1. chalcopyrite copper aluminium disulphide (#122): BEEF-vdW formation energy per atom -0.84 eV atom⁻¹
2. matlockite-type barium chlorofluoride (#129): PBEsol formation energy per atom -3.34 eV atom⁻¹
3. β-dipotassium sulfate: B3LYP formation energy per atom -1.95 eV atom⁻¹; vs experimental value: formation enthalpy -344.3 kcal/mol (298 K)
4. skutterudite iridium triarsenide: r²SCAN formation energy per atom -0.50 eV atom⁻¹
5. AlB2-type LuB2 (P6/mmm): SCAN formation energy per atom -0.73 eV atom⁻¹
6. YGG garnet: vdW-DF2 formation energy per atom -2.75 eV atom⁻¹
7. zirconium trisulphide (#11): revPBE formation energy per atom -1.17 eV atom⁻¹; vs experimental value: formation enthalpy -619.8 kJ/mol (powder, assessed value from Chemical Thermodynamics of Zirconium)
8. Pd3P2S8 (P-3m1): r2SCANh formation energy per atom -0.44 eV atom⁻¹
9. D022 vanadium trialuminide (#139): HSEsol formation energy per atom -0.36 eV atom⁻¹; vs experimental value: formation enthalpy -111 kJ/mol, or -0.288 eV per atom (at 298 K, by calorimetry)
10. alpha-molybdic anhydride (#62): r²SCAN formation energy per atom -2.03 eV atom⁻¹; vs experimental value: formation enthalpy -176.5 kcal/mol, or -1.913 eV/atom (291 K)
11. CrB-type scandium monosilicide (#63): revPBE+D3 formation energy per atom -0.97 eV atom⁻¹
12. Ag<sub>2</sub>RbSbS<sub>4</sub> (#154): BEEF-vdW (remark: it relaxed far from the starting structure) formation energy per atom -0.43 eV atom⁻¹
13. SmK<sub>3</sub>As<sub>2</sub>S<sub>8</sub> (#15): vdW-DF3-opt2 formation energy per atom -0.96 eV atom⁻¹
14. niobium triselenide (#11): optB86b-vdW formation energy per atom -0.71 eV atom⁻¹
15. benitoite-type TiBaSi<sub>3</sub>O<sub>9</sub>: HSE06 formation energy per atom -3.08 eV atom⁻¹
16. BaV2O6·H2O (P212121): PBEsol formation energy per atom -2.28 eV atom⁻¹
17. Ti5Si3 (P63/mcm): rev-vdW-DF2 formation energy per atom -0.77 eV atom⁻¹; vs experimental value: formation enthalpy -580 kJ/mol (298 K)
18. 3R-zirconium(II) chloride: vdW-DF2 formation energy per atom -1.86 eV atom⁻¹; vs experimental value: ZrCl2 (phase not stated): formation enthalpy -502 kJ/mol (298.15 K)
19. Zr<sub>5</sub>Ge<sub>3</sub> (#193): r²SCAN formation energy per atom -0.88 eV atom⁻¹
20. magnesium chromite (#227): LDA formation energy per atom -2.43 eV atom⁻¹; vs experimental value: formation enthalpy -1783.6 kJ/mol, or -2.6408 eV/atom (picrochromite, 298.15 K)
21. defect chalcopyrite HgIn2Te4 (I-4): r2SCAN+rVV10, corrected for spin-orbit coupling formation energy per atom -0.38 eV atom⁻¹
22. B2 PdLu: MS2 formation energy per atom -0.87 eV atom⁻¹
23. GaZr<sub>2</sub> (#140): vdW-DF3-opt2 formation energy per atom -0.48 eV atom⁻¹; vs experimental value: formation enthalpy -160 kJ/mol (give or take 0.022, by direct synthesis calorimetry)
24. tetragonal Cr<sub>5</sub>Si<sub>3</sub>: PET-OMat (a learned potential that was trained on PBE), at its own relaxed structure and not DFT's formation energy per atom -0.31 eV atom⁻¹; vs experimental value: formation enthalpy -211.3 kJ/mol, or -0.2737 eV/atom (tetragonal, 298 K)
25. NaCrSi2O6 (C2/c): PBE+U formation energy per atom -2.79 eV atom⁻¹
26. zirconium tin carbide MAX phase (#194): HSE06 formation energy per atom -0.91 eV atom⁻¹
27. Yb<sub>3</sub>K<sub>6</sub>P<sub>5</sub>S<sub>20</sub> (#15): r2SCAN+D4 formation energy per atom -1.16 eV atom⁻¹
28. rhombohedral BiI3 (R-3): r2SCAN+rVV10 formation energy per atom -0.51 eV atom⁻¹; vs experimental value: formation enthalpy -150 kJ/mol (298 K)
29. HgTlCl<sub>3</sub> (#62): SCAN formation energy per atom -0.93 eV atom⁻¹
30. Ba2YInSe5 (Cmc21): r2SCAN+D4 formation energy per atom -1.93 eV atom⁻¹
31. orthorhombic lanthanum iron oxide (#62): revPBE formation energy per atom -2.26 eV atom⁻¹; vs experimental value: formation enthalpy -2.848 eV/atom (298 K)
32. AlB2-type uranium diboride: r2SCAN, corrected for spin-orbit coupling formation energy per atom -0.63 eV atom⁻¹; vs experimental value: formation enthalpy -164 kJ/mol (hexagonal)